Calculated properties

## Nowotny–Juza lithium zinc phosphide
SevenNet-l3i5 (machine-learned potential) results
V/N: 15.9 Å^3/atom
lab value: volume 16.08 Å³/atom (diffraction)

## Li2MgSiTe4 (I-42m)
PET-OMat-S (machine-learned potential) results
elastic tensor component C44: 14.96 GPa
Poisson's ratio (Voigt–Reuss–Hill average): 0.294
longitudinal sound speed in the polycrystalline material: 3.402 km/s
polycrystalline transverse sound velocity: 1.838 km/s
ΘD (elastic): 194.8 K

## LuCdNO (Pmma)
GGA-PBEsol results
electron band mass: 0.24 mₑ

## potassium bismuth tungstate (KBiW2O8) (I-4)
GGA-PBEsol results
electron band mass: 0.96 mₑ

## Au3Ag2 (C2/m), -1.2% biaxial strain in the (001) plane
r²SCAN results
V/N: 17.3 Å^3/atom

## PdTa (P4/nmm)
MS-PBEl results
V/N: 16.2 Å^3/atom

## PdK2Se2 (Immm)
GGA-PBEsol results
V/N: 26.4 Å^3/atom

## Sn2CuNi (P-3m1)
HISS results
V/N: 17.6 Å^3/atom